DFT results

| Compound | Space group | Case | Method | Calculated band gap Eg [eV] | lab value |
|---|---|---|---|---|---|
| PuCuAl | P-62m | - | r²SCAN | 0.00 | - |
| Al2CaO4 | P4122, tetragonal | - | HSE06 | 5.95 | - |
| ZnCd3O4 | Pmn21, orthorhombic | - | DD-RSH-CAM with spin-orbit coupling | 1.90 | ZnCd3O4 (alloy, Fm-3m): optical gap = 2.8 eV |
| ScBiS2 | P21/m, monoclinic | - | r²SCANh | 0.00 | - |
| Sn15TiS32 | R-3m, rhombohedral | - | r²SCANh | 1.82 | - |
| La3GdO6 | Ia-3 | - | HSE06 | 4.49 | - |
| Ga3Ni4Si | Im-3m, cubic | - | r²SCAN | 0.00 | - |
| SiSe | P21/c, monoclinic | - | G0W0 with spin-orbit coupling | 1.58 | - |
| GaNi2SbO6 | R3, rhombohedral | - | r²SCAN | 1.50 | - |
| ScBi3O6 | R-3, rhombohedral | - | HSE06 | 3.58 | - |
| BiSbSeBr | R-3m | - | HSE06 | 0.47 | - |
| V2CuO6 | P-1, triclinic | - | r²SCAN | 1.35 | - |
| Ni12Mn3Mo | P4/mmm, tetragonal | - | r²SCAN | 0.00 | - |
| CuNaTe | P4/nmm, tetragonal | - | DD-r²SCANH with spin-orbit coupling | 1.87 | - |
| K2CdSiS4 | C2 | - | HSE06 | 3.84 | - |
| skutterudite Co2Ge3S3 | - | - | HSE06 | 1.19 | - |
| V3Sr2O9 | Cc, monoclinic | - | HSE06 | 3.13 | - |
| TiMg | Cmme, orthorhombic | - | r²SCAN | 0.00 | - |
| BiSiTe3 | R-3, rhombohedral | - | HSE06+D3 | 1.07 | band gap = 0.25 eV (infrared absorption edge) |
| V3SrO8 | C2/m, monoclinic | - | r²SCAN+U | 0.95 | - |
| Nb2ZnBa3O9 | P-3m1, trigonal | - | HSE06 | 4.35 | - |
| ZrHfEuBaO6 | F-43m, cubic | - | HSE06 | 2.75 | - |
| Ca2PN3 | Cmce | - | DD-RSH-CAM | 4.68 | - |
| SnCd8Hg3S12 | P1, triclinic | - | HSEsol | 1.13 | - |
| Zr7CrPb8O24 | Pm-3m, cubic | - | r²SCANh | 1.65 | - |
| Ga35VN36 | P3m1 | - | HSE06 | 2.22 | - |
| Co3U2Si | P63/mmc, hexagonal | non-spin-polarized | r²SCAN | 0.00 | - |
| ZnCa5O6 | C2/m, monoclinic | - | HSE06 | 5.15 | - |
| InHg2CuSe4 | I-42m, tetragonal | - | HSE06+D3 | 0.37 | - |
| Na2MgSi2O6 | Fdd2 | - | DD-r²SCANH | 8.88 | - |
| Zn2HgTe3 | Cc, monoclinic | - | HSE06 | 1.43 | - |
| α-Al4SiC4 | - | - | r²SCAN | 1.46 | band gap = 2.5 eV (hexagonal wurtzite-type Al4SiC4, phase modulated spectroscopic ellipsometry) |